First-principles data

1. Mn2SbI (space group R-3m): r2SCAN+rVV10 volumetric mass density 5.77 g/cm3, E$_{compound}$ − E$_{competing}$ phases 204 meV atom⁻¹, E$_{coh}$ 3.02 eV/atom
2. K$_{2}$CoIO$_{6}$ (space group I4/mmm, #139): r2SCAN+rVV10 volumetric mass density 4.93 g/cm3, E$_{compound}$ − E$_{competing}$ phases 128 meV atom⁻¹, E$_{coh}$ 3.65 eV/atom
3. scheelite-type PbWO$_{4}$ (space group I4$_{1}$/a, #88), temperature: 300: r2SCAN τ$_{4ph}$⁻¹/τ$_{tot}$⁻¹ for heat-carrying modes (r2SCAN-BTE, T = 300 K) 16 %, phonon mean free path at 50% cumulative lattice thermal conductivity at room temperature (BTE, r2SCAN) 4.8 nm
4. PdSnS (space group P2$_{1}$3, #198): r2SCAN+rVV10 volumetric mass density 7.36 g/cm3, E$_{compound}$ − E$_{competing}$ phases -27 meV atom⁻¹, E$_{coh}$ 4.23 eV/atom
5. AgSbP$_{2}$Se$_{6}$ (space group R3, #146): at 0 K, r2SCAN+rVV10 largest component of the clamped Pockels tensor 6.46 pm/V, clamped (n³r)_max 194.5 pm/V, maximum clamped EO figure of merit n³r/ε$_{r}$ (ε$_{r}$ in the field direction) 10.69 pm/V
6. AsCl$_{3}$ (space group P2$_{1}$2$_{1}$2$_{1}$, #19): r2SCAN+rVV10 heat of formation -0.91 eV/atom
7. MgBeS$_{4}$ (space group P2$_{1}$/c, #14): r2SCAN volume 16.5 Å^3/atom
8. inverse perovskite LiSrH$_{3}$ (space group Pm$\bar{3}$m, #221): r2SCAN calculated smallest direct band-gap energy E$_{g}$,dir 3.45 eV
9. Cs2AsCl5 (space group I4mm): r2SCAN+rVV10 heat of formation -1.66 eV/atom
10. Cs2PdCl4F (space group I4/mmm): r2SCAN volumetric mass density 3.48 g/cm3, E$_{compound}$ − E$_{competing}$ phases 32 meV atom⁻¹, E$_{coh}$ 3.13 eV/atom
11. K$_{2}$Pt (space group I4/mcm, #140): r2SCAN volumetric mass density 4.77 g/cm3, E$_{coh}$ 2.47 eV/atom, N(E$_{F}$) 0.419 per eV per atom
12. RaAu$_{2}$ (space group P6/mmm, #191): r2SCAN hyperbolic window width ΔE 0.00 eV, C*$_{ab}$ 9, lightness index L* 74, CIE a* -4, colour coordinate b* 8, lowest of the three principal plasma energies 3.19 eV
13. PdH (space group P63mc): r2SCAN volume 8.9 Å^3/atom [observed: PdH (Fm-3m): volume = 8.12 Å³/atom (diffraction)]
14. Li$_{4}$Sr$_{4}$Cu$_{3}$N$_{5}$ (space group Cmmm, #65), temperature: 300: Boltzmann equation in PET-MAD, on a structure that the potential relaxed and DFT didn't mean lattice thermal conductivity κ$_{L}$ at room temperature (BTE, machine learning potential) 9.65 W/mK, average lattice thermal conductivity without isotope scattering at room temperature from the Boltzmann transport equation with a machine-learned interatomic potential 10.08 W/mK, MLIP-BTE average phonon linewidth normalized by frequency at room temperature 1.9 %, off-diagonal share of the lattice thermal conductivity at room temperature in an MLIP-based BTE calculation 4 %, fraction of the scattering of heat-carrying phonons arising from four-phonon (4ph) processes at room temperature in a Boltzmann transport calculation with a machine learning interatomic potential (MLIP) 10 %, Λ at κ$_{cum}$/κ$_{L}$ = 0.5 (MLP-based phonon BTE, 300 K) 20.9 nm
15. BaVO$_{3}$F (space group Pnma, #62): r2SCAN maximum phonon frequency ω$_{max}$ at the Gamma point (no NAC) 995 cm-1, frequency of the most intense Raman mode in the 120–400 cm⁻¹ range 286 cm-1, dS/dΩ of the strongest Raman line within 120–400 cm⁻¹ 136.3 10⁻⁹ per cm and steradian, total Raman dS/dΩ (non-LO modes, 120–400 cm⁻¹) 678.4 10⁻⁹ per cm and steradian, area of the dominant Raman band in the 120–400 cm⁻¹ window normalised to the whole-spectrum area 5 %
16. trigonal kalsilite (KAlSiO$_{4}$): r2SCAN+rVV10 net magnetic moment μ 0.00 μB per atom
17. RbNaCrO$_{4}$ (space group Cmcm, #63): r2SCAN+rVV10 volume 16.0 Å^3/atom
18. Zn$_{2}$ScInS$_{4}$ (space group R$\bar{3}$m, #166): r2SCAN+rVV10 volume 21.2 Å^3/atom
19. RbYCdSe$_{3}$ (space group Cmcm, #63): r2SCAN volumetric mass density 4.76 g/cm3, E$_{compound}$ − E$_{competing}$ phases 24 meV atom⁻¹, E$_{coh}$ 3.84 eV/atom
20. tetragonal CsPb$_{2}$Br$_{5}$ (space group I4/mcm, #140): r2SCAN+rVV10 heat of formation -1.34 eV/atom
21. Na$_{2}$Ca$_{3}$AgAs$_{3}$ (space group Amm2, #38): HSE06 calculated energy gap 1.15 eV
22. Ti$_{3}$B$_{2}$C$_{2}$ (space group R$\bar{3}$m, #166): PBEsol electron-phonon resistivity at 300 K 8.0 uOhm cm
23. AgSn$_{2}$F$_{5}$ (space group I4/mmm, #139): HSE06 calculated smallest direct band-gap energy E$_{g}$,dir 4.42 eV
24. alpha-MoO$_{3}$ (space group Pnma, #62): r2SCAN+D4 electron band mass 1.09 m_e